Task: estimate the HSE06 hybrid DFT result for the Ta-Nb-Ru-Pt compound TaNbRu$_4$Pt$_2$ in I4/mmm (remark: without LO-TO splitting).
Answer: highest optical phonon frequency at Γ 255 cm⁻¹

Experiment gives Mg2Si (Fm-3m) a highest zone-centre phonon of 267 cm⁻¹ (at 300 K).
Task: estimate the DFT (PBEsol) result for magnesium silicide (Mg$_2$Si) in P-62m (remark: without LO-TO splitting).
Answer: highest optical phonon frequency at Γ 328 cm⁻¹

Q: What does MACE-MPA-0 (machine-learned potential) give for gadolinium gallium oxide (Gd$_3$GaO) in Pm-3m (remark: not the ground state; without LO-TO splitting)?
A: The highest optical phonon frequency at Γ is 339 cm⁻¹.

Q: What does r2SCAN meta-GGA give for Ce$_2$N$_2$Se in P-3m1 (under biaxial strain of -3% in the (0001) plane, other dimensions fixed) (remark: without LO-TO splitting)?
A: The highest optical phonon frequency at Γ is 462 cm⁻¹.

Q: What does HSE06 hybrid DFT give for the Ca-Sc-Zn compound CaScZn$_4$ in Pmmm (under biaxial strain of +2% in the (001) plane, other dimensions fixed) (remark: without LO-TO splitting)?
A: The highest optical phonon frequency at Γ is 208 cm⁻¹.

Task: estimate the MACE-MPA-0 (machine-learned potential) result for the Ag-Pt-Au compound Ag$_{10}$PtAu in Fmmm (remark: without LO-TO splitting).
Answer: highest optical phonon frequency at Γ 151 cm⁻¹

Q: What does DFT (PBEsol) give for the Mn-Os-Sn compound Mn$_2$OsSn in F-43m (keeping the Mn$_2$FeSn lattice) (remark: doubtful; without LO-TO splitting)?
A: The highest optical phonon frequency at Γ is 278 cm⁻¹.

As measured, unstrained CdAl2S4 (I-4) has a highest zone-centre phonon of 449 cm⁻¹ (single crystal, Raman scattering).
Q: What does rVV10 give for cadmium aluminum sulfide (CdAl$_2$S$_4$) in R-3m (keeping the MgAl$_2$S$_4$ lattice) (remark: without LO-TO splitting)?
A: The highest optical phonon frequency at Γ is 573 cm⁻¹.

Task: estimate the DFT (PBEsol) result for the Ni-Cu-In compound NiCu$_2$In in P4/mmm (remark: without LO-TO splitting).
Answer: highest optical phonon frequency at Γ 232 cm⁻¹

Task: estimate the DFT (PBEsol) result for Si$_2$GeGa in Cm (remark: without LO-TO splitting).
Answer: highest optical phonon frequency at Γ 409 cm⁻¹

Q: What does r2SCAN meta-GGA give for bismuth titanium oxide (Bi$_2$Ti$_4$O$_{11}$) in C2/m (remark: without LO-TO splitting)?
A: The highest optical phonon frequency at Γ is 897 cm⁻¹.

Task: estimate the SevenNet-0 (machine-learned potential) result for Sc2RuNi in P4/mmm (remark: without LO-TO splitting).
Answer: highest optical phonon frequency at Γ 251 cm⁻¹